DFT results

crystal & symmetry & method & result & experiment \\
\hline
B27 FeB & - & r2SCAN & lattice constant a 5.488 Å; lattice constant b 2.926 Å; lattice constant c 4.050 Å & a = 5.493 Å (polycrystal, XRD, on the paper's own axes) \\
cubic Yb & Fm-3m, cubic & RPBE & longitudinal speed of sound 2.08 km/s; transverse speed of sound 1.25 km/s; Debye temperature 114 K & Yb (fcc, Fm-3m): longitudinal speed of sound 1820 m/s, or 1.82 km/s; Yb (phase not stated): Debye temperature 118.1 K (calorimetric, low-temperature limit, from 0.4-4 K heat capacity, low-temperature calorimetry) \\
orthorhombic K3SbS4 & - & optB88-vdW & lattice constant a 10.641 Å; lattice constant b 11.213 Å; lattice constant c 7.666 Å & a = 10.712, b = 11.289, c = 7.705 Å (diffraction, on the paper's own axes) \\
Co2Al5 & P63/mmc & r2SCAN+D3 & spin moment of Co 0.00 μB & - \\
greenockite (CdS) & - & HSE06 & calculated band gap 2.18 eV & band gap 2.42 eV (wurtzite, at Γ) \\
cubic KOs2O6 & Fd-3m, cubic & r2SCAN0 & formation energy -1.18 eV per atom & - \\
NaI & Fm-3m & r2SCAN0 & elastic constant C33 35.0 GPa; elastic constant C44 8.2 GPa; elastic constant C66 8.2 GPa & C44 7.33 GPa (cubic, single crystal) \\
BGO (Bi4Ge3O12) & - & HSEsol & calculated least direct gap 5.00 eV & band gap 4.1 eV (eulytite, 298 K, approximate) \\